Calculations on a V_Li× center (site 2 of 2) in ordered LiTa₀.₅Nb₀.₅O₃ [R3, #146] (40-site supercell, all Δμ = 0 relative to the elemental phases) with PW91 (remark: doubtful: it includes the strain energy of another functional's geometry) yield an E_form of 5.07 eV. With PBEsol, we obtain for Sb2 Sn2 Ti3 [C2/m, #12] a formation energy of -0.26 eV atom⁻¹. Calculations on the zinc-blende boron phosphide (110) surface (d_slab = 16.1 Å) with rSCAN yield a conduction band minimum below the vacuum level of 5.13 eV. With r2SCAN, we obtain for Na2Mg2SbP [Cm] a formation energy of -0.53 eV atom⁻¹. Calculations on the Ca1 O6 Sc2 Zr1 (010) surface [P2₁/c, #14] (d_slab = 10.3 Å) with PBEsol yield a ⟨dNN⟩ of 2.025 Å, a slab thickness between the outermost nuclei of 10.02 Å and a smallest interatomic separation of 1.904 Å. Calculations on Co6 Mo1 Si6 [P6/mmm, #191] with PBE yield an atomic volume of 11.6 Å³ per atom. Calculations on a neutral As vacancy (next to 4 In) in In2AlAs3 [I-4m2] (30-atom cell) with PBEsol (remark: doubtful: the moment doesn't fit the electron count, so bands are partly filled on this k-mesh) yield a calculated HOMO-LUMO gap of 0.000 eV. With r2SCAN+rVV10, we obtain for an atomically thin sheet of alpha-tin monoxide [P4/nmm, #129] (2L) a calculated VBM–CBM gap of 1.17 eV. Experiment gives SnO (P4/nmm) an optical gap of 4.2 eV (nanostructure, 1 layer, electron energy-loss onset). Calculations on the ordered Ge₀.₅Si₀.₅O₂ (001) surface [P2₁/c, #14] (d_slab = 9.4 Å) with HSE06@PBE yield a calculated lowest direct band-gap energy E_dir of 4.434 eV. With PBE, we obtain for a Cu_Cd× center in half-Heusler CdCuSb (24-atom host supercell) (remark: doubtful: the k-mesh, or the interpolation on it, may be too coarse) a DOS within ~0.4 eV of EF of 0.314 states/eV per atom. Calculations on TiTa2NbAl12 [Pmmm] with PBEsol yield a DOS within ~0.4 eV of EF of 0.253 states/eV per atom. With LDA, we obtain for a (001) thin film of nickel germanide (slab thickness of about 12 Å) a work function φ of 4.65 eV. With revTPSS, we obtain for the Cd3 S1 Se1 Te1 (010) surface [Imm2, #44] (d_slab = 8.9 Å) an ionization potential of 5.46 eV. With PBEsol, we obtain for the ordered In₀.₅Al₀.₅P₀.₅Sb₀.₅ (112̄0) surface [R3m, #160] (d_slab = 8.5 Å) a conduction band minimum below the vacuum level of 4.09 eV. Calculations on the (11-20) surface of In2PAs [P3m1] (10.7 Å film) with HSE03 yield a calculated lowest direct band-gap energy E_dir of 1.448 eV. Calculations on ordered Ta₀.₅Nb₀.₅N [Pc, #7] with AM05 yield a formation energy of -1.44 eV atom⁻¹.